DFT results

PBE+D3(BJ) run on HfTi4Se10 (space group P-3m1), +1.5% biaxial strain in the (0001) plane finished: ε⊥ (normal to the (0001) plane) = -0.727 %
bond-order (force field) run on wurtzite GaAs (space group P63mc), -0.75% uniaxial strain along [0001] finished: atomic volume = 22.6 Å3/atom; vs measured: unstrained GaAs (F-43m): volume = 22.59 Å³/atom (diffraction)
SevenNet-l3i5 (machine-learned potential) run on rhombohedral Mg₂TiGeO₆ (space group R3, rhombohedral) finished: wavenumber of the lowest-lying optical phonon at the Brillouin zone centre (negative if imaginary) = 178.3 cm⁻¹
PBEsol+U run on orthorhombic CdCoF₄ (space group Cmmm, orthorhombic) (remark: doubtful) finished: hole effective mass (harmonic mean over directions) = 7.181 m0